Simulation summary

Calculations on Ca5Ta4O15 (P321) with DFT-r2SCAN yield a volume of 12 Å3/atom. Calculations on the (001) surface of MgHf3Zn2Al18 (Pmm2) with DFT-r2SCAN yield an energy of hydrogen adsorption with the regularized-restored SCAN (r²SCAN) functional of 0.05 eV, an energy of nitrogen adsorption with the regularized-restored SCAN (r²SCAN) functional of -1.63 eV and a r2SCAN adsorption energy of H relative to that of N of 1.68 eV. Calculations on Al₁₈AsN₁₇ (#26) with DFT-r2SCAN yield a bulk modulus B of 196 GPa. With r2SCAN+rVV10, we obtain for SiS₂ (silicon disulfide) (#137) a G of 23 GPa and a Young's modulus of elasticity of 56 GPa. With DFT-r2SCAN, we obtain for a (001)-oriented ScTiGa₄ surface (#119) a r2SCAN-calculated energy of nondissociative adsorption of N₂ of -0.60 eV. Calculations on Ba3HfSn2O9 (P4/mmm) with DFT-r2SCAN yield a net magnetization of 0.0 μ_B/atom. Calculations on Po₄O₄(SeO₃)(TeO₃)₃ (#1) with DFT-HSE06 yield a calculated Eg of 3.3 eV. Calculations on zinc silicate phase II with r2SCAN+rVV10, without spin-orbit coupling, over all directions yield a CBM effective mass of 0.36 m_0. With DFT-r2SCAN, we obtain for BaScHf₃Ta₂Sb₃S₁₈ (#150) a theoretical density of 4.04 g/cm^3 and a cohesion energy of 4.92 eV/atom. With DFT-r2SCAN, we obtain for Pd₃Zn₁₀ (#121) a volume of 14 Å3/atom. With r2SCAN+rVV10, we obtain for Rb₂Ta₃Ru₈In₂Sn₅ (#123) an enthalpy of formation of -0.3 eV/atom. Calculations on FeCo₃ (#225) with DFT-r2SCAN yield a G of 103 GPa and a Young's modulus of elasticity of 264 GPa. Calculations on 1T-chromium diselenide with DFT-r2SCAN yield a G of 19 GPa and a Young's modulus of elasticity of 50 GPa. With DFT-r2SCAN, we obtain for AgVO₃ (silver metavanadate) (#62) a volume of 14 Å3/atom. In the lab, AgVO3 (C2/c) shows a volume of 14.08 Å³/atom (diffraction). With r2SCAN0, we obtain for Cs₁₅Ca₁₆VI₁₆Br₃₂ (#8) a volume of 39 Å3/atom. With DFT-r2SCAN, we obtain for Ca₄HfO₄ (#129) a net magnetization of 0.0 μ_B/atom.